Simulation summary

Formula, Space group, Case, Theory, Remark, Result, experiment
Ba₂Se₃Zn, "Pnma, orthorhombic", "neutral selenium self-interstitial (Seᵢ), 48-atom supercell", DFT-HSE06, -, maximum atomic displacement in the host lattice 0.429 Å, -
Hf₆Sb₂V, "P31m, trigonal", "neutral antisite hafnium on the antimony sublattice (Hf_Sb), 27-atom supercell", SCAN+rVV10, -, electronic density of states near the Fermi level (within about 0.4 eV) 0.837 states/eV per atom, -
Pt₂Si, "P31m, trigonal", "rhenium substituting for platinum (Re_Pt) (4-fold site), 1 of 18 replaced", rev-vdW-DF2, -, electronic density of states near the Fermi level (within about 0.4 eV) 0.323 states/eV per atom, -
black P, Cmce, "N substituting for P, 1 in 24", HSE06+D3(BJ), doubtful: it includes the strain energy of another functional's geometry, ΔE_sub 0.8 eV, -
(100)-oriented GeNiZr₄ surface, "I422, tetragonal", d_slab = 6.5 Å, HSEsol, -, calculated band gap E_g 0.0 eV, -
CdS₆Se₂Zn₇, "P3m1, trigonal", "neutral interstitial lithium atom (Liᵢ), relative to the pure elements, supercell of 48 atoms", DFT (LDA), doubtful: it includes the strain energy of another functional's geometry, defect formation enthalpy ΔH_f 0.3 eV, -
Cd₄O₇SeZn₄, "Cm, monoclinic", near configuration, DFT-r2SCAN, -, shortest Se–Se distance 3.465 Å, -
Br₂Pb₃S₂, -, "(001)-oriented slab, ~8 Å thick, indexed on the ordered crystal's axes, outermost Br replaced by I", DFT-HSE06, -, calculated band gap E_g 2.3 eV, -
alpha-O₈V₂Zn₃, -, "rhenium substituting for zinc (Re_Zn) (site 2 of 2), 1 of 6 replaced", PBEsol0, doubtful, calculated width of the largest electronic gap close to E_F 1.819 eV; calculated E_gap (HOMO-LUMO) 1.819 eV; cell spin magnetic moment 1 Bohr magnetons; maximum site-projected spin moment 2.249 Bohr magnetons, "undoped O8V2Zn3 (Cmce): band gap = 2.96 eV (powder, UV-vis absorption edge with integrating sphere)"
(110)-oriented AsBSi₂ surface, "I4̄2d, tetragonal", d_slab = 9.0 Å, DFT-PBEsol, -, surface energy σ 1.6 J/m², -
(001)-oriented CuPtSb surface, "Cmce, orthorhombic", d_slab = 12.9 Å, vdW-DF3-opt2, -, electronic density of states near the Fermi level (within about 0.2 eV) 0.508 states/eV per atom, -
O₂Ru, "Pa3̄, cubic", "iridium substituting for ruthenium (Ir_Ru), 1 of 8 replaced", DFT-PBEsol, -, ΔE_sub 0.6 eV, -
(110)-oriented Al₂Cs₂P₂S surface, "C2/m, monoclinic", d_slab = 11.2 Å, TM, -, ionization energy 3.2 eV, -
Ca₆IrPdSr₂, "Fm3̄m, cubic", "neutral interstitial nitrogen atom (Nᵢ), 40-atom supercell", DFT-r2SCAN, -, maximum atomic displacement in the host lattice 0.375 Å, -
VMnGa, I4mm, "(110) surface, 12.6 Å film", MACE-MPA-0 (machine-learned potential), -, surface energy σ 1.8 J/m², -
(100)-oriented Ag₃BaSb₂ surface, "C2/m, monoclinic", d_slab = 7.9 Å, SCAN+rVV10, doubtful: it includes the strain energy of another functional's geometry, surface energy σ 0.8 J/m², -
Ba₃Ga₄Ru₄, "I4̄2m, tetragonal", "neutral ruthenium vacancy defect (Vac_Ru), relative to the pure elements, supercell of 33 atoms", DFT-PBEsol, -, defect formation enthalpy ΔH_f 0.4 eV, -
Cl₈FH₃La₄, "Imm2, orthorhombic", -, PBEsol+D3(BJ), doubtful: it includes the strain energy of another functional's geometry, E_form -2.3 eV per atom, -
(100)-oriented CoNiPt₂ surface, "I4/mmm, tetragonal", d_slab = 9.4 Å, DFT (LDA), -, total magnetic moment per atom 0.8 μB/atom, -
Bi3S4, R-3m, "I substituting for S (3-fold site), 1 in 16", HISS, -, electronic density of states near the Fermi level (within about 0.4 eV) 0.319 states/eV per atom, -
MoSe₄Ti, "C2/m, monoclinic", "two-dimensional (2D) nanosheet, N = 2 layers", rVV10, -, electronic density of states near the Fermi level (within about 0.2 eV) 0.653 states/eV per atom, -
Nb₆Ru₇Ta, "P1̄, triclinic", -, DFT-r2SCAN, -, electronic density of states near the Fermi level (within about 0.4 eV) 0.467 states/eV per atom, -
CrN₂W, "Cm, monoclinic", "molybdenum substituting for chromium (Mo_Cr), 1 of 8 replaced", DFT-PBEsol, -, electronic density of states near the Fermi level (within about 0.4 eV) 0.498 states/eV per atom; spin polarization P close to the Fermi level 5.13 %; cell spin magnetic moment 1.718 Bohr magnetons; maximum site-projected spin moment 2.175 Bohr magnetons, -
CoFeGe₂Sc, "I4̄m2, tetragonal", "zinc substituting for iron (Zn_Fe), 1 of 5 replaced", DFT-HSE06, -, ΔE_sub -0.5 eV, -